Computed values

crystal; symmetry; system; method; remark; result; experiment
Hf₂GeSiTe₂; No. 115; (001) biaxial strain, ε = +3%; DFT-PBE; -; average DOS within approximately ±0.2 eV of the Fermi level 0.192 states/eV per atom; -
ordered W₀.₅Mo₀.₅Se₂; No. 187; (0001) in-plane biaxial strain of +2%, no out-of-plane cell relaxation; rev-vdW-DF2; -; min. optical phonon freq. at Γ (imag. as negative) 22.11 cm-1; -
PbSnO₂S; No. 123; -; LAK; -; mean atomic volume 17.3 A^3/atom; -
ordered Si₀.₅Ge₀.₅; No. 51; -; Tersoff (force field); -; Debye temperature (elastic) 448.7 K; -
Tl2Ga2SeTe3; Cmcm; -; PET-OMAD-S (machine-learned potential); -; bulk modulus 27 GPa; -
1H-CaAlSi; -; (0001) biaxial strain, ε = +1.5%; DFT-PBE; without LO-TO splitting; highest-frequency Γ mode without LO–TO splitting 417 cm-1; -
inverse spinel MgGa₂O₄; No. 74; +1.5% strain applied along the [001] axis; DFT-PBEsol; -; "unit cell dimension a 5.795 angstrom; b 5.888 angstrom; cell length c 8.382 angstrom; mass per unit volume 5.290 g/cm^3; nearest-neighbor distance averaged over all atoms 1.916 angstrom; smallest first-neighbour distance of magnesium 2.035 angstrom"; unstrained MgGa2O4 (spinel, Fd-3m): density 5.298 g/cm³ (X-ray density)
Se; No. 152; -; DFT (LDA); -; "C33 117.8 GPa; C44 47.69 GPa; VRH Poisson's ratio 0.234; longitudinal wave velocity of the polycrystalline aggregate 3.572 km s⁻¹; transverse wave speed c_T in a polycrystalline solid 2.104 km s⁻¹; Debye temperature (elastic) 244.0 K"; "Se (amorphous): Poisson's ratio 0.322 (293 K), longitudinal speed of sound 1.83 km/s, transverse speed of sound 0.96 km/s (290 K); Se (trigonal, P3121): Debye temperature 151 K (measured at about half the Debye temperature)"
Ti2ZrMoSi4; Pm; +3.6% uniaxial strain along [100]; DFT-PBE; -; "maximum first-shell bond length around silicon 2.875 angstrom; average strain perpendicular to the loading direction -0.881 %"; -
NaAgO; F-43m; +2% biaxial strain in the (001) plane; DFT-PBEsol; -; "mass per unit volume 5.437 g/cm^3; nearest-neighbor distance averaged over all atoms 2.443 angstrom; smallest first-neighbour distance of sodium 2.443 angstrom; maximum first-shell bond length around sodium 2.443 angstrom; relative change in the (001) interplanar spacing -1.018 %"; -
WMoTeSe₃; No. 1; -; DFT (LDA); -; theoretical band gap 0.80 eV; -
TiSn3O8; P2; -; DFT-PBE; -; theoretical lowest direct band-gap energy E_dir 1.848 eV; -
Ta2AsP; Imm2; +1.6% biaxial strain in the (100) plane; DFT-PBE; doubtful: the k-mesh, or the interpolation on it, may be too coarse; average DOS within approximately ±0.2 eV of the Fermi level 0.134 states/eV per atom; -
Fe5CoB6; Amm2; +2.4% biaxial strain in the (100) plane; WC; -; "average DOS within approximately ±0.4 eV of the Fermi level 0.712 states/eV per atom; spin polarization near E_F -41.21 %; max. atomic spin moment m_s 1.649 Bohr magnetons"; -
ordered Al₀.₅In₀.₅N; No. 8; (001) biaxial strain, ε = -0.75%; DFT-PBEsol; -; effective mass of electrons 0.17 mₑ; -
FePtNi₂; No. 51; (100) biaxial strain, ε = +1.5%; DFT-PBEsol; -; "average DOS within approximately ±0.2 eV of the Fermi level 0.806 states/eV per atom; spin polarization near E_F -56.41 %; max. atomic spin moment m_s 2.996 Bohr magnetons; energy relative to the unstrained structure 6.812 meV per atom; mean biaxial stress (tension positive) 6.133 GPa"; -
SnNb₂S₆; No. 164; -; PBE+D3(BJ); -; "average DOS within approximately ±0.2 eV of the Fermi level 0.467 states/eV per atom; Hill shear modulus 31.85 GPa; Young's modulus (Voigt–Reuss–Hill average) 77.50 GPa; C11 153.8 GPa; C12 36.61 GPa; C13 12.69 GPa"; -
Zr3TiS8; Amm2; at 1.5 GPa; DFT-HSE06; -; theoretical lowest direct band-gap energy E_dir 1.353 eV; -
NbSi₂CGe₂; No. 156; -; PET-MAD-S 1.6 (machine-learned potential); -; ΔH_f 0.30 eV per atom; -
Nb2TiVO8; Pmmm; -; DFT-PBE; doubtful: it includes the strain energy of another functional's geometry; ΔH_f -2.77 eV per atom; -
Ruddlesden-Popper Sr₂TiO₄; -; (110) biaxial strain, ε = -2%; DFT-PBE; without LO-TO splitting; highest-frequency Γ mode without LO–TO splitting 573 cm-1; unstrained Sr2TiO4 (I4/mmm): highest zone-centre phonon 578 cm⁻¹ (powder, Raman)
Au₄NI; No. 119; -; PET-MAD-S 1.6 (machine-learned potential); -; mean atomic volume 20.0 A^3/atom; -
ordered Sn₀.₃₁₂₅Si₀.₆₈₇₅; No. 6; -; PET-MAD-S 1.6 (machine-learned potential); -; bulk modulus 67 GPa; -
Hf₃CN₂; No. 11; (001) biaxial strain, ε = -2%; DFT-r2SCAN; -; "unit cell dimension a 5.471 angstrom; b 3.157 angstrom; cell length c 7.990 angstrom; mass per unit volume 13.85 g/cm^3; nearest-neighbor distance averaged over all atoms 2.236 angstrom; smallest first-neighbour distance of carbon 2.226 angstrom"; -